HSE06@PBE run on cubic ZnCd3S4 (space group P-43m), -0.5% (001) biaxial strain finished: calculated band gap = 2.3 eV
GGA-PBEsol run on tetragonal Sn2AuCu2Ag (space group I4mm) finished: lattice constant a = 4.114 Å, lattice constant c = 12.62 Å, density = 10.41 g/cm³, mean distance to the nearest neighbour = 2.670 Å, shortest distance from Cu to its first shell of neighbours = 2.626 Å, longest distance from Cu to its first shell of neighbours = 2.909 Å
GGA-PBE run on orthorhombic TaPb2ScO6 (space group Amm2) finished: lattice constant a = 8.177 Å, lattice constant b = 5.840 Å, lattice constant c = 5.937 Å, density = 8.626 g/cm³, mean distance to the nearest neighbour = 2.055 Å
GGA-PBEsol run on tetragonal NaGe5 (space group P-42_1m), -2% axial strain in the [110] direction finished: volume = 20 Å³ per atom
GGA-PBE run on monoclinic Mo3TaN4 (space group P2/m) finished: density of states within about 0.2 eV of the Fermi level = 0.490 states/eV per atom
GGA-PBEsol run on cubic TaScBa2O6 (space group Fm-3m), at the lattice parameters of Ba2GaTaO6 finished: calculated band gap = 3.2 eV [observed: unstrained TaScBa2O6 (Fm-3m): band gap = 4.66 eV (powder, diffuse reflectance)]
GW (G₀W₀@PBE) run on Fe2P-type BaCl2, -3% axial strain in the [0001] direction finished: calculated band gap = 6.5 eV
revPBE run on tetragonal Cu2AgPt (space group P4/mmm) (remark: doubtful: it includes the strain energy of another functional's geometry) finished: energy of formation = 0.0 eV per atom